Simulation summary

Calculations on type-I clathrate Cu$_3$Ba$_4$Ge$_{20}$ with vdW-DF-cx yield a cell parameter a of 10.637 angstrom. In experiments on it, a = 10.676 Å (diffraction).